Calculated properties

We ran PBEsol on CaHOAt (space group C2/m) (remark: without LO-TO splitting) and found that its highest zone-center phonon frequency is 3567 cm-1. We ran PBEsol on orthorhombic CsRbTe3 (space group Cmc21, No. 36) (remark: without LO-TO splitting) and found that its highest zone-center phonon frequency is 154 cm-1. We ran PET-OMat-S (machine-learned potential) on tetragonal Ti3Ir2Pd (space group P4/mmm, No. 123) (remark: without LO-TO splitting) and found that its highest zone-center phonon frequency is 290 cm-1. We ran PBEsol on rhombohedral SrMg2Pt (space group R3m, No. 160) (remark: without LO-TO splitting) and found that its highest zone-center phonon frequency is 314 cm-1. When orthorhombic Pd2SnP (space group Pnma, No. 62) is calculated with PET-MAD-S 1.6 (machine-learned potential) (remark: without LO-TO splitting), the highest zone-center phonon frequency is 318 cm-1. We ran Stillinger-Weber (force field) on rhombohedral CdHgZn3Te5 (space group R3m, No. 160) (remark: without LO-TO splitting) and found that its highest zone-center phonon frequency is 271 cm-1. We ran MACE-MPA-0 (machine-learned potential) on orthorhombic YWO4 (space group Cmmm, No. 65) (remark: without LO-TO splitting) and found that its highest zone-center phonon frequency is 772 cm-1. We ran PET-MAD-S 1.6 (machine-learned potential) on Mg2Au3Cu (space group Cmmm) (remark: without LO-TO splitting) and found that its highest zone-center phonon frequency is 291 cm-1. We ran PET-OMat-S (machine-learned potential) on Cd5Se4Te (space group I-4) (remark: without LO-TO splitting) and found that its highest zone-center phonon frequency is 176 cm-1. When Y3RhPd2Sn3 (space group P-62m) is calculated with PET-OMat-S (machine-learned potential) (remark: without LO-TO splitting), the highest zone-center phonon frequency is 181 cm-1. When hexagonal SrRu2O6 (space group P63/mcm, No. 193) is calculated with MACE-MPA-0 (machine-learned potential) (remark: without LO-TO splitting), the highest zone-center phonon frequency is 534 cm-1. As measured, SrRu2O6 (layered hexagonal, Ru honeycomb, P-31m) has a highest zone-centre phonon of 632.5 cm⁻¹ (powder, 300 K, polarized Raman). We ran rVV10 on ZrSnSe4 (space group Imm2) (remark: without LO-TO splitting) and found that its highest zone-center phonon frequency is 249 cm-1. We ran PET-OMat-S (machine-learned potential) on trigonal Rh2NiIn3 (space group P-3m1, No. 164) (remark: without LO-TO splitting) and found that its highest zone-center phonon frequency is 175 cm-1. When monoclinic CdHg2S3 (space group Cc, No. 9) is calculated with PBEsol (remark: without LO-TO splitting), the highest zone-center phonon frequency is 290 cm-1. When monoclinic Y6CSe5 (space group C2/m, No. 12) is calculated with PBEsol (remark: without LO-TO splitting), the highest zone-center phonon frequency is 398 cm-1. When monoclinic ZrTaC (space group C2/m, No. 12) is calculated with PBEsol (remark: without LO-TO splitting), the highest zone-center phonon frequency is 637 cm-1.